Calculated properties

Calculations on AgTlTe in Pnma with PET-OMat-S (machine-learned potential) yield a V/N of 29.0 Å³/atom. In the lab, it shows a volume of 27.44 Å³/atom (diffraction). With DFT-PBEsol, we obtain for ordered Ba0.5Sr0.5HfO3 in R3 a static dielectric constant ε_0 of 13.9. With r²SCAN+D3(BJ), we obtain for Ga3AsBi2 in P3m1 a V/N of 28.4 Å³/atom. Calculations on BeAg2SiSe4 in I-4 with r²SCAN+D4 yield a CBM effective mass of 0.17 mₑ. Calculations on Mg4Zn3In in P4/mmm with DFT-r2SCAN yield a V/N of 18.8 Å³/atom. Calculations on rhombohedral graphite (C) in R-3m with GFN1-xTB (tight binding) (remark: without LO-TO splitting) yield a top zone-centre optical mode of 1501 1/cm. Experimentally, C (diamond, Fd-3m) has a highest zone-centre phonon of 1332 cm⁻¹ (single crystal, T2g, Raman). With DFT-HSE06, we obtain for Ti4LiCu in Cmmm an electronic density of states near the Fermi level (within about 0.2 eV) of 0.421 states/eV per atom. Calculations on Mg2V2O7 (magnesium pyrovanadate) in C2/m with DFT-r2SCAN yield a lowest Γ-point phonon frequency excluding acoustic modes (imaginary reported as negative) of 74.41 1/cm, a one-third of the trace of the high-frequency dielectric tensor of 4.058 and a direction-averaged n(0) of 2.014. Calculations on In4NP3 in R3m (under biaxial strain of +3% in the (0001) plane, other dimensions fixed) with GFN1-xTB (tight binding) yield a total energy per atom referenced to zero strain of 19.41 meV/atom and a ⟨σ_∥⟩ (tension positive) of 3.969 GPa. With DFT-PBEsol, we obtain for Y3SeS2 in P-3m1 a basal-plane ρλ of 12.36 10⁻¹⁶ Ω m², a ρ_0λ along c of 13.36 10⁻¹⁶ Ω m², a Voigt-Reuss-Hill Poisson ratio ν_VRH of 0.303, a v_L (polycrystal) of 5.393 km s⁻¹, a polycrystalline shear wave velocity of 2.868 km s⁻¹ and a Debye temperature from elastic wave velocities of 344.6 K. Calculations on TaNbN in P4/nmm with DFT-HSE06 yield an electronic density of states near the Fermi level (within about 0.2 eV) of 0.412 states/eV per atom. Calculations on Ti2VAlC2 in P3m1 with DFT-r2SCAN yield an electronic density of states near the Fermi level (within about 0.4 eV) of 0.357 states/eV per atom. With DFT-r2SCAN, we obtain for RbKNaTiOF5 in Imm2 a calculated energy gap of 4.55 eV. Calculations on PtPbF6 in R-3 with PET-OMat-S (machine-learned potential) (remark: without LO-TO splitting) yield a top zone-centre optical mode of 560 1/cm. With HSEsol, we obtain for BaAuAgSnGe in C2 a calculated energy gap of 0.00 eV. With PBEsol+D3(BJ), we obtain for CsAgBr2 in R-3m an E_f of -1.18 eV atom⁻¹. Calculations on La2Rh4NiPdB2 in I4/mmm (+3% uniaxial strain along [001], other dimensions held) with DFT-HSE06 yield an electronic density of states near the Fermi level (within about 0.2 eV) of 0.138 states/eV per atom, a total energy per atom referenced to zero strain of 10.78 meV/atom and a uniaxial tensile stress (negative in compression) of 7.367 GPa. With r²SCAN-L, we obtain for BaInFeF6 in P3m1 a total magnetic moment per atom of 0.56 μB per atom. Calculations on Zr3Pt4P4 in I-42m with DFT-HSE06 yield a calculated energy gap of 1.26 eV. Calculations on PtTe in R-3m (+1.2% axial strain in the [1-100] direction) with DFT (LDA) yield a calculated energy gap of 0.00 eV. Experiment gives unstrained PtTe (R-3m) a band gap of 0 eV (a metal, no gap). With HISS, we obtain for Al2N in R-3m an electronic density of states near the Fermi level (within about 0.2 eV) of 0.134 states/eV per atom. With LAK, we obtain for rutile NbO2 in P42/mnm (on the lattice of MoO2) an electronic density of states near the Fermi level (within about 0.2 eV) of 0.776 states/eV per atom. Calculations on BaPt3 in R-3m (-4.5% axial strain in the [11-20] direction) with HSE12 yield an electronic density of states near the Fermi level (within about 0.2 eV) of 0.315 states/eV per atom, an average Fermi velocity of 8.040 10⁵ m/s, a total energy per atom referenced to zero strain of 44.90 meV/atom and a uniaxial tensile stress (negative in compression) of -12.80 GPa. With PET-MAD-S 1.6 (machine-learned potential), we obtain for Ti3CuN2 in P63/mmc a K_0 of 186 GPa.